Calculated properties

PBE+D3(BJ) gives CuAu-ordered Ga2SbAs in P-4m2 a volume of 26.3 Å³ per atom.
r²SCAN gives ScBiFe2O6 in P4/mmm, No. 123 a magnetic moment of 0.63 μB per atom.
PBEsol gives RbThCuS3 in Cmcm, No. 63 a lowest optical phonon at the zone centre (negative if imaginary) of 41.79 cm⁻¹, a mean electronic relative permittivity of 5.636 and a long-wavelength refractive index (mean over directions) of 2.374.
PBEsol predicts that Mg3Zn5O8 in P3m1, No. 156 (shear strain of +4.5% between the [11-20] and [0001] directions) has a mean distance to the nearest neighbour of 1.969 Å, a shortest distance from O to its first shell of neighbours of 1.959 Å and a longest distance from O to its first shell of neighbours of 1.990 Å.
PBE predicts that MgCdSTe in P3m1, No. 156 (+3% biaxial strain parallel to (0001), zero out-of-plane strain) has a theoretical band gap of 0.61 eV.
PBEsol gives a sheet of CdNi2Br6 (+1% uniaxial strain in its plane, at right angles to a shortest lattice vector) a largest spin moment on one atom of 1.341 μB, an energy relative to the unstrained cell of 0.390 meV/atom and a uniaxial stress, positive in tension of 0.392 N/m.
PBEsol predicts that monoclinic lanthanum niobate (+3% isotropic strain within the (001) plane) has an energy relative to the unstrained cell of 8.053 meV/atom and a mean in-plane stress, positive in tension of 2.457 GPa.
PBE gives LaMn3Ga2 in P6/mmm, No. 191 a largest spin moment on one atom of 3.100 μB.
LDA predicts that stannite-type Cu2ZnGeTe4 (+0.8% isotropic strain within the (001) plane) has a lattice constant a of 5.961 Å, a lattice constant c of 11.60 Å, a density of 6.247 g/cm³, a mean distance to the nearest neighbour of 2.530 Å, a shortest distance from Cu to its first shell of neighbours of 2.500 Å and a longest distance from Cu to its first shell of neighbours of 2.500 Å. Measurements on unstrained Cu2ZnGeTe4 (stannite, I-42m) find a density of 6.067 g/cm³ (300 K, X-ray). Measurements on unstrained Cu2ZnGeTe4 (I-42m) find a = 5.999, c = 11.918 Å (powder X-ray diffraction).
r2SCANh gives GeSi2O6 in C2, No. 5 (same cell size and shape as TiSi2O6) a theoretical band gap of 6.03 eV.
HSE06@PBE gives Mg4SSeTe2 in Pm, No. 6 (at 1.5 GPa) a theoretical band gap of 2.70 eV.
PBE gives Ni2MnGa in Fm-3m (+0.5% biaxial strain in the (001) plane) a density of 8.202 g/cm³, a mean distance to the nearest neighbour of 2.515 Å, a shortest distance from Ga to its first shell of neighbours of 2.515 Å, a longest distance from Ga to its first shell of neighbours of 2.515 Å and a strain normal to the (001) plane of -0.974 %. Experimentally, unstrained Ni2MnGa (L21, Fm-3m) has a density of 8.09 g/cm³ (powder, X-ray density from cell 5.835 A, X-ray diffraction).
rev-vdW-DF2 predicts that Si2SbAsTe5 in P3m1 (P3m1 order with 10% unlike pairs) has a formation energy of 0.05 eV per atom.
GW (G0W0 from PBE) gives CsCl-type cesium iodide in Pm-3m, No. 221 a theoretical band gap of 5.57 eV. When it is measured, the band gap is 6.2 eV.
PBE predicts that YSc3Al2N6 in C2 (+1% biaxial strain in the (001) plane) has a longest distance from N to its first shell of neighbours of 2.356 Å and a strain normal to the (001) plane of -0.405 %.
PET-OMAD-S (machine-learned potential) gives Ba2HfO4 in I4/mmm, No. 139 (at 4 GPa) a volume of 15.9 Å³ per atom.
PBEsol gives SrZnOsO4 in I4mm (at 3 GPa) a lattice constant a of 3.762 Å, a lattice constant c of 12.42 Å, a density of 7.695 g/cm³, a mean distance to the nearest neighbour of 1.969 Å, a shortest distance from O to its first shell of neighbours of 1.882 Å and a longest distance from O to its first shell of neighbours of 2.139 Å.
GFN1-xTB (tight binding) gives W3MoSe7Te in P3m1, No. 156 (uniaxially strained by +3% along [1-100], zero transverse strain) an energy relative to the unstrained cell of 8.454 meV/atom and a uniaxial stress, positive in tension of 4.523 GPa.
PBE predicts that Ge3Si3N8 in Pm, No. 6 (+1.5% [100] uniaxial strain) (remark: doubtful) has a hole mass (harmonic mean over directions) of 1.384 m_e.
HSE06@PBE gives Ru4SnSi3 in R3, No. 146 (same cell size and shape as Ru4GeSi3) (remark: doubtful: the step to a band edge, which was taken from another method's bands, may not hold here) a theoretical band gap of 0.28 eV.
PBE predicts that WMo in Cmmm, No. 65 (-2% isotropic strain within the (010) plane) has a longest distance from W to its first shell of neighbours of 2.764 Å and a strain normal to the (010) plane of 1.797 %.
LDA gives Y2Si3O9 in P6_3/mcm, No. 193 a density of 3.718 g/cm³, a mean distance to the nearest neighbour of 1.716 Å, a lattice constant a of 6.419 Å, a lattice constant c of 10.16 Å and a mean distance from the Y site to its 6 nearest neighbours of 2.278 Å.
PBE+D3(BJ) gives thallium in Im-3m, No. 229 a volume of 29.5 Å³ per atom. When Tl (Im-3m) is measured, the volume is 29.25 Å³/atom (diffraction).
GW (G0W0 from PBE) predicts that rock-salt cesium chloride has a theoretical band gap of 7.56 eV. Measurements on CsCl (Pm-3m) find a band gap of 8.3 eV.